{"formula": "NaSb", "sg": "P21/c, monoclinic", "xc": "B3LYP", "mean atomic volume [Å^3/atom]": 31.3, "expt.": "volume 29.80 Å³/atom (diffraction)"}
{"formula": "tetragonal BaMoO4", "xc": "r2SCAN+D3", "mean atomic volume [Å^3/atom]": 16.6, "expt.": "volume 16.67 Å³/atom (298 K, diffraction)"}
{"formula": "USi2", "sg": "I41/amd, tetragonal", "xc": "B3LYP", "mean atomic volume [Å^3/atom]": 20.0, "expt.": "volume 18.14 Å³/atom (diffraction)"}
{"formula": "olivine Cd2GeO4", "xc": "PBE0", "mean atomic volume [Å^3/atom]": 13.8, "expt.": "volume 13.54 Å³/atom (diffraction)"}
{"formula": "titanite-type CaSi2O5", "sg": "C2/c, monoclinic", "case": "on the r2SCAN structure", "xc": "AFQMC", "remark": "in a supercell of 16 atoms, carried to the infinite crystal by the RPA", "mean atomic volume [Å^3/atom]": 10.1, "expt.": "volume 10.00 Å³/atom (diffraction)"}
{"formula": "Sc3CrO6", "sg": "R-3, rhombohedral", "xc": "PBEsol", "mean atomic volume [Å^3/atom]": 11.2}
{"formula": "wurtzite-derived Zn2PN3", "xc": "r²SCAN", "mean atomic volume [Å^3/atom]": 10.4}
{"formula": "cubic Co3O4", "xc": "PBEsol", "mean atomic volume [Å^3/atom]": 9.1, "expt.": "volume 9.43 Å³/atom (296 K, diffraction)"}
{"formula": "La3Te4", "sg": "I-43d", "xc": "r2SCANh", "mean atomic volume [Å^3/atom]": 32.6, "expt.": "volume 31.88 Å³/atom (diffraction)"}
{"formula": "Cs2Cd3Te4", "sg": "Ibam, orthorhombic", "xc": "rVV10", "mean atomic volume [Å^3/atom]": 39.1, "expt.": "volume 37.08 Å³/atom (diffraction)"}
{"formula": "fluorite-type LaH2", "xc": "rVV10", "mean atomic volume [Å^3/atom]": 15.3, "expt.": "volume 15.00 Å³/atom (diffraction)"}
{"formula": "CaZn2P2", "sg": "P-3m1, trigonal", "xc": "PBE", "mean atomic volume [Å^3/atom]": 19.4, "expt.": "volume 19.31 Å³/atom (diffraction)"}
{"formula": "RbCaF3", "sg": "Pm-3m", "xc": "vdW-DF3-opt2", "mean atomic volume [Å^3/atom]": 17.6, "expt.": "volume 17.56 Å³/atom (diffraction)"}
{"formula": "FeB-type LaSi", "xc": "PET-OMATPES (a learned potential that was trained on r2SCAN), at its own relaxed structure and not DFT's", "mean atomic volume [Å^3/atom]": 25.9, "expt.": "volume 25.16 Å³/atom (diffraction)"}
{"formula": "LiSrAlF6", "sg": "P-31c", "xc": "BLYP", "mean atomic volume [Å^3/atom]": 13.5}
{"formula": "perovskite TbMnO3", "xc": "HSEsol", "mean atomic volume [Å^3/atom]": 11.1, "expt.": "volume 11.43 Å³/atom (diffraction)"}
{"formula": "orthorhombic perovskite NdScO3", "xc": "optB88-vdW", "mean atomic volume [Å^3/atom]": 13.1, "expt.": "volume 12.91 Å³/atom (diffraction)"}
{"formula": "Ba4Au3Ge20", "sg": "Pm-3n", "xc": "PBE", "mean atomic volume [Å^3/atom]": 24.4, "expt.": "volume 23.32 Å³/atom (diffraction)"}
{"formula": "MnSO4", "sg": "Cmcm", "xc": "HSEsol", "mean atomic volume [Å^3/atom]": 11.9, "expt.": "volume 12.09 Å³/atom (diffraction)"}
{"formula": "CeB4", "sg": "P4/mbm", "xc": "r2SCAN0", "mean atomic volume [Å^3/atom]": 10.8, "expt.": "volume 10.62 Å³/atom (diffraction)"}
{"formula": "CrVO4-type InVO4", "xc": "revTPSS", "mean atomic volume [Å^3/atom]": 13.8, "expt.": "volume 13.53 Å³/atom (diffraction)"}
{"formula": "AlB2-type LuB2", "sg": "P6/mmm", "xc": "r2SCAN+D4", "mean atomic volume [Å^3/atom]": 11.0, "expt.": "volume 11.26 Å³/atom (diffraction)"}
{"formula": "cementite (Fe3C)", "sg": "Pnma, orthorhombic", "xc": "PBE0", "mean atomic volume [Å^3/atom]": 10.1, "expt.": "volume 9.68 Å³/atom (220 K, diffraction)"}
{"formula": "CoP3", "sg": "Im-3, cubic", "xc": "PBE0", "mean atomic volume [Å^3/atom]": 14.0, "expt.": "volume 14.33 Å³/atom (diffraction)"}
{"formula": "cubic Y2O3", "xc": "r²SCAN", "mean atomic volume [Å^3/atom]": 14.9, "expt.": "volume 14.90 Å³/atom (295 K, diffraction)"}
{"formula": "Cd4As2Br3", "sg": "Pa-3, cubic", "xc": "B3LYP", "mean atomic volume [Å^3/atom]": 31.4, "expt.": "volume 27.95 Å³/atom (150 K, diffraction)"}
{"formula": "rock-salt ScN", "xc": "LAK", "mean atomic volume [Å^3/atom]": 11.6, "expt.": "volume 11.46 Å³/atom (diffraction)"}
{"formula": "L21 Ni2HfAl", "xc": "revPBE", "mean atomic volume [Å^3/atom]": 14.4}
{"formula": "InI", "sg": "Cmcm", "xc": "optB88-vdW", "mean atomic volume [Å^3/atom]": 38.0, "expt.": "volume 37.35 Å³/atom (diffraction)"}
{"formula": "demicheleite-(I) (BiSI)", "sg": "Pnma", "xc": "AM05", "remark": "it relaxed far from the starting structure", "mean atomic volume [Å^3/atom]": 33.3, "expt.": "volume 29.62 Å³/atom (diffraction)"}
{"formula": "1T-CrTe2", "xc": "PBEsol", "mean atomic volume [Å^3/atom]": 24.3}
{"formula": "KV4O10", "sg": "Cmcm, orthorhombic", "xc": "HSE06+D3", "mean atomic volume [Å^3/atom]": 12.8, "expt.": "volume 13.26 Å³/atom (diffraction)"}